How well do first-principles methods describe K3Os(SO2)(CN)4·H2O (P-1)?

Volume: calculated: r²SCAN+rVV10 15.17 Å³/atom | lab: 15.71 Å³/atom (293 K, diffraction)